SOGGA11 gives tetragonal B2PAs (No. 115) (at 16 GPa) a V/N of 11.5 Å^3/atom. HSE06 predicts that monoclinic ZnPd2Si2 (No. 12) has a V/N of 16.0 Å^3/atom. HISS predicts that triclinic CaGe2O5 (+1% biaxial strain in the (100) plane) has a V/N of 11.4 Å^3/atom. Experimentally, unstrained CaGe2O5 (P-1) has a volume of 11.35 Å³/atom (diffraction). PET-OMat-S (machine-learned potential) predicts that cubic LaAgCu4 (No. 216) has a V/N of 16.3 Å^3/atom. HSE06 predicts that tetragonal BeCu2SnTe4 (No. 82) (-1.6% uniaxial strain along [100]) has a V/N of 27.0 Å^3/atom. r²SCAN predicts that VMoO2 (R-3m) has a V/N of 10.6 Å^3/atom. GFN1-xTB (tight binding) gives GaAlP2 (P3m1) (+3% uniaxial strain along [11-20]) a V/N of 22.2 Å^3/atom. PBEsol gives FeRh3Al2 (P4/mmm) (-1.5% uniaxial strain along [100]) a V/N of 13.0 Å^3/atom. PBEsol predicts that alpha-CuInSe2 has a V/N of 24.1 Å^3/atom. Experiment gives CuInSe2 (I-42d) a volume of 24.26 Å³/atom (diffraction). SevenNet-0 (machine-learned potential) predicts that monoclinic MgZn5SSe5 (No. 8) has a V/N of 22.7 Å^3/atom. HSE06 gives rhombohedral BAl3PSb3 (No. 160) a V/N of 24.9 Å^3/atom. optB88-vdW gives beta-MoB (Cmcm) (+1% biaxial strain in the (010) plane) a V/N of 10.6 Å^3/atom. In the lab, unstrained MoB (I41/amd) shows a volume of 10.23 Å³/atom (diffraction). PBEsol predicts that monoclinic HfGeO4 (No. 12) has a V/N of 12.8 Å^3/atom. As measured, HfGeO4 (I41/a) has a volume of 10.34 Å³/atom (diffraction). rMS-RPBEl predicts that trigonal In3Al3P2As4 (No. 156) has a V/N of 25.2 Å^3/atom. r²SCAN predicts that cubic Sc3NbO (No. 221) has a V/N of 17.3 Å^3/atom. AM05 gives Cu4TiS4 (I-42m) a V/N of 16.9 Å^3/atom. PBEsol predicts that ZB GaAs has a V/N of 22.7 Å^3/atom. Measurements on it find a volume of 22.59 Å³/atom (diffraction). MS-B86bl predicts that orthorhombic ZrNbN2 (No. 51) has a V/N of 11.3 Å^3/atom. PET-OMat-S (machine-learned potential) predicts that rutile SnO2 (P42/mnm) (+3.6% biaxial strain in the (110) plane) has a V/N of 13.4 Å^3/atom. Experimentally, unstrained SnO2 (P42/mnm) has a volume of 11.91 Å³/atom (diffraction). r²SCAN predicts that hexagonal Mg7In (No. 187) has a V/N of 22.5 Å^3/atom. MACE-MPA-0 (machine-learned potential) predicts that cubic ordered WGe0.5Si0.5 (No. 225) has a V/N of 15.0 Å^3/atom. r²SCAN gives tetragonal YScIn2N4 (No. 99) a V/N of 12.9 Å^3/atom. LDA predicts that BaTa2O6 (P-31m) has a V/N of 14.9 Å^3/atom. PBEsol predicts that cubic YAg5 (No. 216) has a V/N of 18.8 Å^3/atom.